thortveitite-type cadmium pyroarsenate in C2/m / PBE0@PBE / calculated lowest direct bandgap: 4.382 eV
SiGe in P63mc, (10-10) face, hydrogen-terminated film, 13.6 Å thick / DFT-PBEsol / calculated lowest direct bandgap: 0.534 eV
Al4P3As in R3m, (11-20) surface, 5.9 Å film / HSE06+D3(BJ) / calculated lowest direct bandgap: 1.042 eV
WMoSTe3 in Pmc21, isolated sheet, 1-layer / HSE06@PBE / calculated lowest direct bandgap: 1.648 eV
wurtzite indium phosphide in P63mc, (10-10) face, film 3.6 angstroms in thickness / DFT-PBEsol / calculated lowest direct bandgap: 1.909 eV; vs experiment: InP (P63mc): band gap = 1.42 eV (nanostructure, 300 K, photoluminescence)
M-yttrium niobate, (0 1 0) face, film 10.9 angstroms in thickness / DFT-PBE / calculated lowest direct bandgap: 3.392 eV; vs experiment: bulk YNbO4 (C2/c): optical gap = 4.3 eV (luminescence excitation spectrum)
CdZn2Te3 in I-4m2, (1 0 0) face, film 6.6 angstroms in thickness / HSE06@PBE / calculated lowest direct bandgap: 2.394 eV
GeSiO4 in C2 / HSE06@PBE / calculated lowest direct bandgap: 6.329 eV
Ge5Si in Imm2, (0 1 0) face, hydrogen-terminated film, 6.1 Å thick / WC / calculated lowest direct bandgap: 1.586 eV
ZrPCl in P3m1 / HSE06@PBE / calculated lowest direct bandgap: 2.785 eV
GeSi3 in R3m, (11-20) face, hydrogen-terminated film, 15.5 Å thick / r2SCAN+rVV10 / calculated lowest direct bandgap: 1.002 eV
WSeTe in P-3m1, isolated sheet, 1-layer / LDA (VWN) / calculated lowest direct bandgap: 1.283 eV
epsilon-indium monoselenide in P-6m2, isolated sheet, 1-layer / HSE06@PBE / calculated lowest direct bandgap: 2.383 eV; vs experiment: InSe (P-6m2): optical gap = 1.9 eV (film, 2 layers, 300 K, photoluminescence)
β-gallium(II) sulfide / HSE06@PBE / calculated lowest direct bandgap: 2.448 eV; vs experiment: smallest direct gap = 2.79 eV (powder, diffuse reflectance)
α-lithium oxide, (1 1 1) face, film 10.6 angstroms in thickness / HSE06@PBE / calculated lowest direct bandgap: 4.323 eV
In2GaP3 in Imm2, (1 0 0) face, film 6.0 angstroms in thickness / HSE06@PBE / calculated lowest direct bandgap: 1.612 eV